* NaGe3P3 in No. 26, on the r2SCAN structure: mBJ calculated least direct gap 1.91 eV
* cementite (triiron carbide) in No. 62: PBE volume 9 Å³/atom; vs experiment: volume = 9.70 Å³/atom (320 K, diffraction)
* CuSr2O2Br2 in No. 139: r2SCAN+rVV10, with HSE06's ε∞ static permittivity 9
* gadolinium orthovanadate in No. 141: rVV10 elastic constant C33 288 GPa, elastic constant C44 42.0 GPa, elastic constant C66 13.4 GPa
* cesium hexaiodostannate(IV) double perovskite: HSE06+D3 (remark: the highest of several) LO phonon at Γ 187 cm⁻¹
* hexagonal cupric sulfide: BLYP (remark: the same as without the splitting, since it is a metal in BLYP) highest phonon at Γ with LO-TO splitting 390 cm⁻¹
* α-antimony tritelluride: PBE longitudinal speed of sound 2.32 km/s, transverse speed of sound 1.42 km/s, Debye temperature 131 K; vs experiment: longitudinal speed of sound = 2.95 km/s (polycrystal, 300 K, resonant ultrasound), transverse speed of sound = 1.75 km/s (polycrystal, 300 K, resonant ultrasound), Debye temperature = 160 K (approximate value)
* cubic gallium(III) antimonide: PBE0 (remark: without LO-TO splitting) top optical phonon 228 cm-1; vs experiment: highest zone-centre phonon = 225.6 cm⁻¹ (zinc blende, Raman scattering)
* cubic CABB: LDA calculated band gap 0.9 eV; vs experiment: band gap = 2.1 eV (double perovskite, indirect, approximate)
* uranium diarsenide in No. 129: AM05 lattice constant a 3.903 Å, lattice constant c 7.882 Å; vs experiment: a = 3.95, c = 8.12 Å (Fe2As type, x-ray diffraction)
* Re3B in Cmcm: r2SCANh energy of formation -0.3 eV/atom
* Mo2BC in Cmcm: PBEsol longitudinal speed of sound 8.32 km/s, transverse speed of sound 4.78 km/s, Debye temperature 727 K; vs experiment: Debye temperature = 529 K (complex orthorhombic, calorimetric, nominal composition)
* rutile stannic oxide: PBE+D3 volume 12 Å³/atom; vs experiment: volume = 11.92 Å³/atom (diffraction)
* monoclinic sodium metathioantimonite in No. 15: HSEsol volume 24 Å³/atom; vs experiment: NaSbS2 (P-1): volume = 23.95 Å³/atom (diffraction)
* titanium tin carbide MAX phase in No. 194: vdW-DF3-opt2 lattice constant a 3.158 Å, lattice constant c 13.666 Å; vs experiment: a = 3.163, c = 13.675 Å
* α-titanium sesquioxide: r2SCAN+D4 net moment 0.0 μB/atom
* defect chalcopyrite zinc indium telluride: r²SCAN energy of formation -0.5 eV/atom
* sursassite Mn2Al3Si3O14H3: B3LYP lattice constant a 8.738 Å, lattice constant b 5.794 Å, lattice constant c 9.778 Å, cell angle β 109.46 degrees
* barium hexaferrite (BaFe12O19): PBE+U (remark: without LO-TO splitting) top optical phonon 665 cm-1; vs experiment: BaFe12O19 (M-type hexaferrite (magnetoplumbite), P63/mmc): highest zone-centre phonon = 720 cm⁻¹ (film, Raman scattering)
* Co2Na7O6 in No. 15: PBE+U volume 15 Å³/atom; vs experiment: volume = 14.47 Å³/atom (diffraction)
* orthorhombic gadolinium manganite: HSEsol calculated band gap 2.1 eV; vs experiment: band gap = 1.2 eV (UV-visible absorption)
* barium orthovanadate in No. 166: revPBE+D3 (remark: the highest polar mode's) TO phonon at Γ 847 cm⁻¹
* Na2Be4B4O11 in No. 1: vdW-DF-cx calculated least direct gap 5.05 eV
* copper(II) aluminate spinel: HSEsol lattice constant a 8.025 Å; vs experiment: a = 8.086 Å (partly inverse spinel, inversion parameter 0.20)